Simulation summary

GeTe, sheet
functional: r2SCAN meta-GGA
CBM depth below vacuum: 3.40 eV

CSi3 (R3m)
functional: GFN1-xTB (tight binding)
N(E) within ~0.4 eV of EF: 0.116 states/eV per atom

InGaN2 (P3m1)
functional: HSE06@PBE
calculated minimum direct band gap: 1.369 eV
experiment: In0.5Ga0.5N (alloy, wurtzite, P63mc): band gap 1.75 eV (film, 295 K, optical absorption)

(010) Ga3As2Sb surface (Imm2), 12.4-Å-thick slab
functional: DFT (PBEsol)
surface formation energy: 0.69 J m-2

TiRu2NbO8 (Cmmm)
functional: DFT (PBEsol)
N(E) within ~0.4 eV of EF: 0.533 states/eV per atom
spin polarization P close to the Fermi level: -12.67 %
highest spin moment of any atom: 0.492 μ_B

(010) InGaPAs surface (Cm), 10.3-Å-thick slab
functional: DFT (PBE)
surface formation energy: 0.54 J m-2

(11-20) SnGe5 surface (P3m1), H-passivated thin film, t = 4.2 Å
functional: PBE+D3
valence band maximum below the vacuum level: 5.03 eV

(10-10) wurtzite aluminium arsenide surface (P63mc), 17.4-Å-thick slab
functional: DFT-LDA
remark: doubtful: it includes the strain energy of another functional's geometry
surface formation energy: 0.81 J m-2

HfTiN (Pmn21), neutral antisite Hf on the Ti sublattice, periodic cell with 24 atoms
functional: r2SCAN meta-GGA
N(E) within ~0.4 eV of EF: 0.437 states/eV per atom

(11-20) TaWC surface (P3m1), 4.6-Å-thick slab
functional: DFT (PBE)
N(E) within ~0.2 eV of EF: 0.799 states/eV per atom

TiHfCN (R-3m)
functional: DFT (PBEsol)
E_form: -1.42 eV per atom

CdTeMoO6 (P-421m), sheet, 1 layer
functional: DFT-LDA
CBM depth below vacuum: 5.21 eV

chalcopyrite AgGaSe2 (I-42d), Mn substituting for Ag, 1 in 8
functional: DFT (PBE)
substitution energy: 0.46 eV

defect chalcopyrite mercury selenogallate (I-4), S atom occupying a Se lattice site, substituted fraction x = 1/20
functional: r2SCAN meta-GGA
length of lattice vector a: 5.798 Å
lattice parameter c: 10.82 Å
mean distance between the dopant and its 3 nearest neighbours: 2.400 Å
change in average atomic volume: -0.637 %

ThGeSe (I4/mmm), Bi atom occupying a Ge lattice site, substituted fraction x = 1/10
functional: r2SCAN meta-GGA
length of lattice vector a: 4.092 Å
lattice parameter c: 17.62 Å
mean distance between the dopant and its 8 nearest neighbours: 3.112 Å
change in average atomic volume: 1.408 %

(100) TiNbO4 surface (I-4m2), 3.9-Å-thick slab
functional: DFT (PBEsol)
surface formation energy: 0.61 J m-2

silver(I) chloride (AgCl), (001) surface slab, approximately 11 Å thick, with K on the outermost Ag sites
functional: vdW-DF-cx
valence band maximum below the vacuum level: 3.14 eV

Ti4Ta2NbMoC8 (Pm)
functional: LAK
remark: doubtful: it includes the strain energy of another functional's geometry
energy of mixing ΔE_mix (reference states: Ti2TaNbC4 and Ti2TaMoC4, both in space group R3m): -1.143 meV per atom

LaRhSn (P-62m)
functional: r2SCAN meta-GGA
N(E) within ~0.4 eV of EF: 0.566 states/eV per atom

Mo4Te3S5 (P1), neutral S vacancy (site 5 of 5), 24-atom cell, from the pure elements
functional: PET-MAD-S 1.6+D3(BJ) (machine-learned potential)
ΔEf: 3.18 eV

(11-20) AgAuIn2O4 surface (P-6m2), 8.2-Å-thick slab
functional: DFT (PBEsol)
N(E) within ~0.2 eV of EF: 0.091 states/eV per atom

Pt3SSe2Te3 (P3m1), sheet, 2 layers
functional: PBE+D3(BJ)
remark: doubtful
electron work function: 5.00 eV

WMoSe3Te (C2/m), isolated sheet, 1-layer slab
functional: vdW-DF2
remark: doubtful
CBM depth below vacuum: 4.27 eV

rock-salt SrS (Fm-3m), (110) surface, 12.7 Å film
functional: DFT (PBE)
valence band maximum below the vacuum level: 4.15 eV

fluorite-type LaH2 (Fm-3m), (311) surface, 10.1 Å film
functional: r2SCAN+D4
surface formation energy: 1.43 J m-2

Mg4GeSnO8 (P3m1)
functional: DFT-LDA
calculated widest DOS gap near the Fermi level EF: 2.622 eV
calculated ε(lowest unoccupied) − ε(highest occupied): 2.622 eV

beta-gallium monosulfide
functional: DFT-LDA
mean atomic volume: 20.7 A^3/atom
experiment: volume 21.57 Å³/atom (diffraction)

Sn2GeSi (P3m1), neutral Sn vacancy defect (next to 1 Ge and 3 Si), 36-atom supercell at -0.75% equibiaxial strain parallel to (0001), pure elements as reservoirs
functional: DFT (PBEsol)
remark: doubtful: it includes the strain energy of another functional's geometry
ΔEf: 1.79 eV

Zr2AlN (P63/mmc), C substituting for N, 1 in 8
functional: DFT-LDA
remark: doubtful: it includes the strain energy of another functional's geometry
substitution energy: 2.58 eV

EuPd2 (Fd-3m), Ni atom occupying a Pd lattice site, doped with 25% nickel
functional: DFT (PBE)
remark: doubtful
N(E) within ~0.4 eV of EF: 1.472 states/eV per atom
spin polarization P close to the Fermi level: 68.49 %

CdHgTe2 (P3m1), (11-20) surface, 6.9 Å film
functional: r2SCAN meta-GGA
average distance from each atom to its closest neighbor: 2.787 Å
film thickness t from the outermost nuclear positions: 5.025 Å
smallest interatomic separation: 2.763 Å

Ga2SeS, neutral antisite S on the Se sublattice in a sheet, periodic cell with 48 atoms
functional: AM05
calculated widest DOS gap near the Fermi level EF: 1.850 eV
calculated ε(lowest unoccupied) − ε(highest occupied): 1.850 eV